{"formula": "Bi₄S₃Te₃", "sg": "No. 8", "case": "(100) biaxial strain, ε = +0.8%", "xc": "PBE+D3(BJ)", "first-shell Bi bond distance (max.) [Å]": 3.247, "out-of-plane strain ε⊥ for the (100) orientation [%]": -0.918}
{"formula": "SiO₂", "sg": "No. 20", "xc": "GW (G0W0 from PBE)", "calculated Eg (direct) [eV]": 8.788, "lab value": "SiO2 (P42/mnm): optical gap 8.75 eV (single crystal, 290 K, optical absorption threshold)"}
{"formula": "Pt₂GeSi", "sg": "No. 26", "case": "(001) biaxial strain, ε = -2%", "xc": "PW91", "density of electronic states g(E) within roughly 0.2 eV on either side of the Fermi level [states/eV per atom]": 0.241}
{"formula": "Ba₃CaN₂O", "sg": "No. 123", "xc": "DFT (PBE)", "density of electronic states g(E) within roughly 0.2 eV on either side of the Fermi level [states/eV per atom]": 0.689}
{"formula": "CdHgSTe", "sg": "No. 156", "case": "(0001) biaxial strain, ε = -0.8%", "xc": "DFT (r2SCAN)", "wavenumber of the lowest-lying optical phonon at the Brillouin zone centre (negative if imaginary) [1/cm]": 20.24}
{"formula": "NbWV₂S₈", "sg": "No. 44", "xc": "DFT (PBEsol)", "volume [Å³ per atom]": 18.0}
{"formula": "V₃W₄N₇", "sg": "No. 156", "case": "+0.8% axial strain in the [0001] direction", "xc": "PET-OMat-S (machine-learned potential)", "elastic strain energy [meV atom⁻¹]": 1.283, "uniaxial stress (+ tensile, − compressive) [GPa]": 5.101}
{"formula": "V3Sb2", "sg": "R-3m", "case": "+2% biaxial strain in the (0001) plane", "xc": "DFT (r2SCAN)", "volume [Å³ per atom]": 18.3}
{"formula": "NiCd", "sg": "No. 187", "xc": "DFT (LDA)", "unit cell dimension a [Å]": 2.809, "unit-cell parameter c [Å]": 4.191}
{"formula": "Hg₄STe₃", "sg": "No. 25", "xc": "DFT (r2SCAN)", "compression modulus [GPa]": 43}
{"formula": "NbCoSn", "sg": "No. 216", "case": "(001) biaxial strain, ε = -0.75%", "xc": "DFT (r2SCAN)", "volume [Å³ per atom]": 17.2, "lab value": "unstrained NbCoSn (F-43m): volume 17.57 Å³/atom (diffraction)"}
{"formula": "Fe2CoPd", "sg": "P4mm", "case": "on the lattice of Fe2CoNi", "xc": "RPBE", "density of electronic states g(E) within roughly 0.4 eV on either side of the Fermi level [states/eV per atom]": 0.972, "DOS spin polarization near EF [%]": -64.32, "maximum site-projected spin moment [μB]": 2.884}